Within DFT (PBEsol), orthorhombic ScCuO<sub>3</sub> (#57) (on the lattice of YCuO3) is found to have a strong optical absorption onset E<sub>onset</sub> at 10 μm⁻¹ of 1.344 eV, a power reflection coefficient at 589 nm of 37.49 %, a refractive index at a wavelength of 589 nm of 2.449, an extinction coefficient at 589 nm of 1.943, a refractive index at a wavelength of 193 nm of 1.779 and an extinction coefficient at 193 nm of 1.866. triclinic Na<sub>2</sub>AlGaSSe<sub>3</sub> (#1) was studied in MACE-MPA-0 (machine-learned potential), where its lowest q = 0 optical phonon frequency ν<sub>opt</sub> (minus sign if imaginary) equals 62.75 cm-1. Within hybrid DFT (HSE06), hexagonal Nb<sub>3</sub>Pt<sub>2</sub> (#194) is found to have an enthalpy of formation of -0.06 eV per atom. Within DFT (PBEsol), MgCrSi4O10 (P4/ncc) is found to have a volume per atom of 12.0 Å^3/atom. ScLuO3 (R-3c) was studied in SevenNet-l3i5+D3(BJ) (machine-learned potential), where its enthalpy of formation equals -3.47 eV per atom. trigonal Bi<sub>4</sub>As<sub>2</sub>Se<sub>3</sub> (#164) (+0.75% uniaxial strain along [1-100]) was studied in r2SCANh, where its calculated minimum direct energy gap equals 0.916 eV. cubic Y<sub>2</sub>Ir<sub>6</sub>B (#225) (+2% biaxial strain in the (001) plane) was studied in DFT (r2SCAN), where its N(E) within ~0.2 eV of E<sub>F</sub> equals 0.447 states/eV per atom and its mean biaxial stress (tension positive) equals 7.226 GPa. Within DFT (PBEsol), rhombohedral Mg<sub>5</sub>Ni<sub>3</sub>O<sub>8</sub> (#166) (spins 120° order) is found to have a magnetic moment of 0.00 μ_B/atom. LiRhSe2 (P-3m1) was studied in hybrid DFT (HSE06), where its volume per atom equals 17.8 Å^3/atom. hexagonal Zr<sub>6</sub>CrAs<sub>2</sub> (#189) (at 20 GPa) was studied in MS2, where its N(E) within ~0.2 eV of E<sub>F</sub> equals 0.675 states/eV per atom. hexagonal LiS (lithium persulfide) (#194) was studied in BEEF-vdW, where its calculated E<sub>gap</sub> equals 1.15 eV. VCoSb (F-43m) (spins parallel) was studied in DFT (PBEsol), where its lattice constant a equals 5.746 Å, its density equals 8.108 g cm⁻³ and its avg. NN distance r<sub>NN</sub> equals 2.488 Å. In experiments on VCoSb (F-43m), a = 5.803 Å.